First-principles data

## SiSSe (space group P21/c), under uniaxial strain of +1% in the [001] direction
r2SCAN+D3(BJ) results
strong optical absorption onset E_onset at 10 μm⁻¹: 3.811 eV
power reflection coefficient at 589 nm: 17.87 %
real part of the complex refractive index at 589 nm: 2.465
extinction coefficient k at 589 nm: 0.000
real part of the complex refractive index at 193 nm: 2.476
extinction coefficient k at 193 nm: 1.575

## BeCd3SeTe3 (space group Amm2)
r2SCAN results
ΔE_f: -0.56 eV/atom

## Cd3Be3S2Se4 (space group P3m1)
LDA results
remark: doubtful: it includes the strain energy of another functional's geometry
ΔE_f: -0.62 eV/atom

## tungsten thiotetrabromide (space group P-1)
HSE06+D3(BJ) results
remark: doubtful
reciprocal of the direction-averaged inverse hole effective mass: 1.741 m₀

## Pt3Ir2Al (space group Cmmm)
vdW-DF-cx results
theoretical band gap: 0.00 eV

## NbCrF6 (space group P4/mmm), in the unit cell of NbMoF6
vdW-DF-cx results
mean density of states in a window of roughly ±0.2 eV centred on E_F: 0.782 states/eV per atom
electron spin polarization in an energy window around E_F: 38.30 %
largest on-site spin moment: 3.553 Bohr magnetons

## CoSb2-type iridium pernitride, under uniaxial strain of +0.5% in the [010] direction
HSE06 results
theoretical smallest direct gap: 1.787 eV
reciprocal of the direction-averaged inverse hole effective mass: 0.380 m₀
ΔE vs. the undeformed cell: 0.570 meV atom⁻¹
applied uniaxial stress (σ > 0 for tension): 4.348 GPa

## CdHg5S5Se (space group P3m1)
Stillinger-Weber (force field) results
stiffness matrix element C44: 22.80 GPa
VRH Poisson's ratio: 0.324
longitudinal acoustic velocity (polycrystalline average): 3.658 km/s
aggregate shear-wave velocity V_S: 1.865 km/s
Debye temperature from elastic wave velocities: 211.2 K

## MgCd2HgS4 (space group P3m1)
PET-OMat-S (machine-learned potential) results
minimum optical phonon frequency ω_min at the Γ point (imaginary modes negative): 29.30 cm^-1

## ScTiTa2O8 (space group P2)
r2SCAN results
mean density of states in a window of roughly ±0.4 eV centred on E_F: 0.239 states/eV per atom
electron spin polarization in an energy window around E_F: 98.20 %
largest on-site spin moment: 0.792 Bohr magnetons

## Li6PS5Cl (space group F-43m)
sX-LDA results
theoretical smallest direct gap: 2.979 eV
experiment: band gap = 3.88 eV (powder, UV-vis diffuse reflectance)

## silver fluoride, free-standing 2D crystal, +1% in-plane biaxial strain
r2SCAN results
CBM depth below vacuum: 5.24 eV

## Pd4CuIn5 (space group P3m1)
PET-OMat-S (machine-learned potential) results
ΔE_f: -0.26 eV/atom

## Co4PdCu (space group P-6), in the unit cell of Co4NiCu
HSE06 results
theoretical band gap: 0.00 eV

## NbIrSi (space group Pnma)
MACE-MPA-0 (machine-learned potential) results
Voigt–Reuss–Hill shear modulus: 116.2 GPa
Hill Young's modulus E_H: 302.2 GPa
VRH Poisson's ratio: 0.301
longitudinal acoustic velocity (polycrystalline average): 5.937 km/s
aggregate shear-wave velocity V_S: 3.169 km/s
Debye temperature from elastic wave velocities: 427.5 K

## Sc2MnNi (space group P4/mmm)
r2SCAN results
volume per atom: 17.3 Å^3/atom

## Pb2AlNbO6 (space group Fm-3m)
HSE06 results
bulk modulus: 189 GPa

## Hf3Sn2S3Se7 (space group P3m1)
r2SCAN+rVV10 results
theoretical band gap: 0.86 eV

## Nb3Au5 (space group P4/mmm)
r2SCAN results
volume per atom: 17.7 Å^3/atom

## CrMo3 (space group Fm-3m), at 5 GPa
revTPSS results
remark: doubtful
mean Fermi velocity ⟨v_F⟩: 3.644 10⁵ m/s

## lead sulfide (space group P63mc)
HSE06 results
theoretical band gap: 0.87 eV
experiment: PbS (phase not stated): band gap = 0.41 eV (bulk crystal)

## Mg4Zn3CdSe8 (space group C2)
HSE06 results
volume per atom: 25.4 Å^3/atom

## WV2O6 (space group P42/mnm), under uniaxial strain of +0.75% in the [100] direction
HSE06 results
remark: doubtful
theoretical band gap: 1.41 eV

## zinc tungstate (space group Pnc2)
HSE06 results
density ρ: 7.763 g/cm3
average nearest-neighbor distance: 1.867 Å
experiment: ZnWO4 (P2/c): density = 7.87 g/cm³